Calculated properties

With r2SCAN, we obtain for Al4C2SeS (space group P3m1) a ΔE_f of -0.66 eV atom⁻¹.
Calculations on beta-potassium chromate(VI) with r2SCAN yield a ΔE_f of -2.15 eV atom⁻¹. In experiments on K2CrO4 (Pnma), the formation enthalpy is -333.4 kcal/mol (291 K).
With r2SCAN, we obtain for cubic intermetallic ErPdCu4 (space group F-43m) a ΔE_f of -0.39 eV atom⁻¹.
Calculations on cubic ordered Sr0.5Ca0.5Al2 (space group F-43m) with r2SCAN yield a ΔE_f of -0.31 eV atom⁻¹.
With rev-vdW-DF2, we obtain for LuBiTe3 (space group R3m) a ΔE_f of -0.75 eV atom⁻¹.
Calculations on V3Se (space group I-42m) with r2SCAN yield a ΔE_f of -0.30 eV atom⁻¹.
Calculations on SrCa4O5 (space group R-3m) with HSE06 yield a ΔE_f of -2.93 eV atom⁻¹.
Calculations on rutile rhodium(IV) oxide with r2SCAN yield a ΔE_f of -0.97 eV atom⁻¹. As measured, it has a formation enthalpy of -245 kJ/mol, or -0.846 eV per atom (extrapolated from measurements at 850 to 1,050 K, at 298 K, from a solid-state electrochemical cell's emf).
Calculations on orthorhombic ordered Hg0.25Zn0.75S (space group Pmn21) with HSE06 yield a ΔE_f of -0.78 eV atom⁻¹.
With r²SCAN+rVV10, we obtain for rhombohedral lithium tin arsenide LiSnAs (space group R-3m) a ΔE_f of -0.43 eV atom⁻¹.
Calculations on monoclinic iron niobium telluride FeNbTe3 (space group P21/m) with r²SCAN+rVV10 yield a ΔE_f of -0.36 eV atom⁻¹.
Calculations on orthorhombic rubidium copper vanadium sulfide RbCu2VS4 (space group Ama2) with r2SCAN yield a ΔE_f of -0.99 eV atom⁻¹.
With r2SCAN, we obtain for Ba3Cu4As4 (space group Immm) a ΔE_f of -0.64 eV atom⁻¹.
Calculations on orthorhombic barium yttrium silver telluride BaYAgTe3 (space group Cmcm) with HSE06 yield a ΔE_f of -1.49 eV atom⁻¹.
With r2SCAN, we obtain for tetragonal intermetallic SmZrSn (space group P4/nmm) a ΔE_f of -0.69 eV atom⁻¹.
With r²SCANh, we obtain for monoclinic disodium hexatitanate (Na2Ti6O13) (space group C2/m) a ΔE_f of -3.19 eV atom⁻¹. As measured, it has a formation enthalpy of -6320 kJ/mol (powder, 298.15 K, hydrofluoric acid solution calorimetry).